DFT results

Al₃PAs₂ (space group P6₃mc, no. 186) (lattice parameters set to Ga₃PAs₂ values) was studied in DFT (PBEsol), where its mean nearest-neighbour distance equals 2.403 Å and its avg. NN distance at the Al site (4 neighbors) equals 2.418 Å.

ordered CdS₀.₅Se₀.₅ (space group P3m1, no. 156) was studied in PW91, where its enthalpy of formation equals -0.65 eV/atom.

ordered PbS₀.₂Se₀.₈ (space group Immm, no. 71) (uniaxial strain ε = +3.6% along [001]) was studied in DFT (PBE) (remark: doubtful: the gap is so narrow that the bands may be inverted), where its hole effective mass mh* harmonically averaged over directions equals 0.142 m_e.

Within PET-OMat-S (machine-learned potential), A15 V₃Sb is found to have a volume per atom of 15.0 Å³ per atom. In the lab, it shows a volume of 14.71 Å³/atom (diffraction).

CaLa₂BiO₆ (space group R-3, no. 148) was studied in r2SCAN+rVV10, where its volume per atom equals 15.9 Å³ per atom.

Within PET-MAD-S 1.6 (machine-learned potential), LiSbS₂ (space group P4/mmm, no. 123) is found to have a volume per atom of 19.9 Å³ per atom.

Ni₂NCl (space group P3m1, no. 156) was studied in DFT (PBEsol), where its calculated VBM–CBM gap equals 0.00 eV.

B₂NP (space group R3m, no. 160) was studied in PET-OMAD-S (machine-learned potential), where its volume per atom equals 8.7 Å³ per atom.

Within optB88-vdW, Mg₂Cd₄Se₃Te₃ (space group P3m1, no. 156) is found to have a calculated minimum direct band gap of 0.542 eV.

W2Mo (space group P-3m1) was studied in revPBE, where its calculated VBM–CBM gap equals 0.00 eV.

Within PET-MAD-S 1.6+D3(BJ) (machine-learned potential), Na2TaNbS6 (space group Fm-3m) (remark: without LO-TO splitting) is found to have a maximum zone-center phonon frequency (no LO-TO splitting) of 494 cm-1.

Within r2SCAN+rVV10, Ga₂Al₂GeO₈ (space group C2/m, no. 12) (uniaxial strain ε = +1% along [010]) is found to have a CBM effective mass of 0.35 m_e.

Within DFT (PBEsol), ordered W₀.₅Mo₀.₅Si₂ (space group P2, no. 3) ((010)-plane biaxial strain: -0.8%) is found to have a volume per atom of 13.1 Å³ per atom.

Within DFT (LDA), BaCaTi2O6 (space group P4mm) is found to have a calculated VBM–CBM gap of 1.95 eV.

V2CrAu (space group P4/mmm) was studied in MACE-MPA-0 (machine-learned potential) (remark: doubtful: it relaxed to a cell whose proportions differ from the given one's by over 8%), where its lowest optical phonon frequency at Γ (imaginary shown as negative) equals 60.61 cm-1.

LiAgCl₂ (space group R-3m, no. 166) was studied in PBE+D3, where its enthalpy of formation equals -1.20 eV/atom.

Within DFT (PBEsol), ordered W₀.₂₅Mo₀.₇₅N (space group P2/m, no. 10) (uniaxial strain ε = +0.5% along [010]) is found to have a lattice constant a of 4.898 Å, a lattice parameter b of 2.850 Å, a lattice parameter c of 5.656 Å, a density of 11.10 g/cm3, a mean nearest-neighbour distance of 2.159 Å and a smallest first-neighbour distance of tungsten of 2.155 Å.

Within DFT (PBE), Sn (space group Pm-3m) is found to have a density of 6.739 g/cm3, a mean nearest-neighbour distance of 3.081 Å, a lattice constant a of 3.081 Å and an avg. NN distance at the Sn site (6 neighbors) of 3.081 Å. Experiment gives Sn (white tin, I41/amd) a density of 7.28 g/cm³ (293 K).

ordered Ga₀.₈Al₀.₂P (space group Cm, no. 8) ((001)-plane biaxial strain: +2%) was studied in HSE06@PBE, where its calculated minimum direct band gap equals 2.284 eV.

GeO₂ (space group Pa-3, no. 205) was studied in MACE-MPA-0 (machine-learned potential), where its enthalpy of formation equals -1.56 eV/atom. In the lab, GeO2 (phase not stated) shows a formation enthalpy of -580 kJ/mol (298 K).

ScAuSi (space group P-6m2, no. 187) ((0001)-plane biaxial strain: -1%) was studied in DFT (r2SCAN), where its strain energy equals 3.691 meV per atom and its avg. in-plane stress (+ = tension) equals -3.321 GPa.

Within DFT (PBEsol), Mn₃PtC (space group P-4m2, no. 115) is found to have a volume per atom of 11.3 Å³ per atom.

Within DFT (PBE), ordered Si₀.₂₅Ge₀.₇₅ (space group P3m1, no. 156) ((0001)-plane biaxial strain: +2%) is found to have a volume per atom of 23.8 Å³ per atom.

EuLaZn₅Sn (space group Cmcm, no. 63) was studied in PBE+U, where its volume per atom equals 22.4 Å³ per atom.

Al₃As₂Bi (space group P3m1, no. 156) was studied in PET-MAD-S 1.6 (machine-learned potential), where its volume per atom equals 25.8 Å³ per atom.

WCr₂₂C₆ (space group Fm-3m, no. 225) was studied in DFT (PBE), where its magnetization M equals 0.00 μB per atom.

Within PET-OMAD-S (machine-learned potential), ordered Sc₀.₅In₀.₅N (space group C2/m, no. 12) is found to have a volume per atom of 11.9 Å³ per atom.

Within optB88-vdW, L12 MgAg₃ ((001) biaxial strain, ε∥ = +1.5%, ε⊥ = 0) (remark: without LO-TO splitting) is found to have a maximum zone-center phonon frequency (no LO-TO splitting) of 216 cm-1.

Within DFT (r2SCAN), AgCuPdSn (space group Pm, no. 6) ((100)-plane biaxial strain: +1.2%) is found to have an average DOS within approximately ±0.2 eV of the Fermi level of 0.348 states/eV per atom, a strain energy of 1.860 meV per atom and an avg. in-plane stress (+ = tension) of 1.532 GPa.

Within DFT (PBE), a 2D form of SnS₂ is found to have an electron affinity of 5.24 eV.

TiTaVSi6 (space group P2) was studied in SCAN, where its volume per atom equals 13.6 Å³ per atom.

Within hybrid DFT (HSE06), WZ InP is found to have a calculated VBM–CBM gap of 1.28 eV. Experimentally, InP (P63mc) has a band gap of 1.42 eV (nanostructure, 300 K, photoluminescence).